DFT results

ordered AlAs0.5Sb0.5 (11-20) surface (R3m), t_film = 6.3 Å | DFT-PBE (remark: doubtful: the gap is so narrow that the bands may be crossed or inverted) | calculated smallest direct gap: 0.163 eV
CsCl-type cobalt aluminide (110) surface, t_film = 10.0 Å | MACE-MPA-0 (machine-learned potential) | surface energy: 2.10 J/m2
Suzuki-type MgLi6Cl8, neutral Cl vacancy defect (Vac_Cl) (6-fold site), 30-atom supercell, referenced to the pure elements | PW91 | formation energy: 5.19 eV
Si2GeN4 (P1), neutral N vacancy (site 6 of 16), 28-atom cell, from the pure elements | LAK (remark: doubtful: it includes the strain energy of another functional's geometry) | formation energy: 6.10 eV
Al2S3 (R-3c), (0001) surface, 5.4 Å film | DFT (LDA) | ionization energy: 6.13 eV
In3Se2S (Cm), sheet, 1L | PBE0@PBE | calculated smallest direct gap: 3.161 eV
Li2Si (R-3m) | DFT-PBE | density of states within about 0.4 eV of the Fermi level: 0.195 states/eV per atom
ordered In0.5Ga0.5S0.25Se0.75 (P3m1), neutral Se vacancy defect (Vac_Se) (site 2 of 3), 32-atom host supercell | PBE+D3(BJ) | mean outward shift of the defect site's first shell of neighbours: -0.124 Å | largest shift of a host atom: 0.368 Å
AlIn2P2Sb (010) surface (Imm2), t_film = 10.7 Å | DFT (LDA) | calculated band gap: 0.40 eV
ordered W0.5Mo0.5STe (Cm), Sb-for-Mo substitution (Sb_Mo), 1/6 substitution | r2SCAN+D3(BJ) | net spin moment of the cell: 1 μB | largest spin moment on one atom: 0.253 μB
rutile stannic oxide (P42/mnm), N-for-O substitution (N_O), 1-in-16 doping, with +2% equibiaxial strain parallel to (001) | HSE06@PBE | calculated widest gap near the Fermi level: 2.657 eV | calculated gap between filled and empty levels: 2.657 eV | net spin moment of the cell: 1 μB | largest spin moment on one atom: 0.309 μB; vs measured: undoped SnO2 (P42/mnm): band gap = 3.6 eV (0 K)
strontium hafnate (Pnma) | DFT-HSE06 | calculated band gap: 5.84 eV; vs measured: SrHfO3 (Pnma): band gap = 6.1 eV (film, spectroscopic ellipsometry)
zinc antimonite (P42/mbc), Al-for-Zn substitution (Al_Zn), 1/4 substitution | PBE0 | calculated widest gap near the Fermi level: 2.874 eV | calculated gap between filled and empty levels: 0.000 eV
FeMnV2 (110) surface (P4/mmm), t_film = 6.0 Å | DFT-PBEsol (remark: doubtful) | mean distance to the nearest neighbour: 2.396 Å | distance between the film's outermost nuclei: 4.098 Å | shortest distance between two atoms: 2.336 Å
ordered Hf0.5Zr0.5Se2 (C2/m), sheet, 1L | DFT (LDA) | ionization energy: 5.73 eV
Pb2GaHg2Pt (11-20) surface (R-3m), t_film = 9.5 Å | DFT-PBE | mean distance to the nearest neighbour: 2.861 Å | distance between the film's outermost nuclei: 7.305 Å | shortest distance between two atoms: 2.792 Å